Task: estimate the DFT-r2SCAN result for BiLiSr (I41md, tetragonal).
Answer: cell volume per atom 31 A^3/atom

Task: estimate the DFT-PBEsol result for cesium auride (CsAu) (Fm-3m, cubic).
Answer: cell volume per atom 45 A^3/atom
Experimentally, CsAu (Pm-3m) has a volume of 38.71 Å³/atom (diffraction).

Task: estimate the mBEEF result for MgCaSbI (R-3m, rhombohedral).
Answer: CBM effective mass 0.39 m_0

Task: estimate the DFT-HSE06 result for PbPt4 (I4/m, tetragonal).
Answer: heat of formation -0.1 eV per atom